First-principles data

We ran r2SCAN+rVV10 on Cu₂ZnGeSe₂S₂ (space group No. 5) and found that its mixing energy relative to Cu₂ZnGeSe₄ and Cu₂ZnGeS₄ in the I-42m structure is 3.555 meV per atom.
In experiments on Cr (Im-3m), the volume is 11.99 Å³/atom (diffraction). When Cr (space group Im-3m) is calculated with vdW-DF3-opt2, the V/N is 11 Å³/atom.
We ran PET-OMat-S+D3(BJ) (machine-learned potential) on Li2In2S3Se (space group C2) and found that its V/N is 23 Å³/atom.
When Co3AgC (space group Pm-3m) is calculated with GGA-PBEsol, the lowest optical phonon frequency at Γ (imaginary shown as negative) is 99.81 1/cm.
When ZnSc₂SeS₃ (space group No. 8) is calculated with LDA, the theoretical E_gap is 2.0 eV.
We ran GGA-PBEsol on K2PbF2Cl2 (space group I4/mmm) and found that its lowest optical phonon frequency at Γ (imaginary shown as negative) is -83.65 1/cm, its mean clamped-ion dielectric constant is 2.834, its orientationally averaged refractive index in the long-wavelength limit is 1.683 and its refractive index difference ne − no is 0.092.
When Ac4N2O2BrCl (space group Cm) is calculated with SG4, the conduction-band effective mass is 0.31 m₀.
We ran HSE on HfPd₆Cd (space group No. 123) (on the lattice of HfPd6In) and found that its theoretical E_gap is 0.0 eV.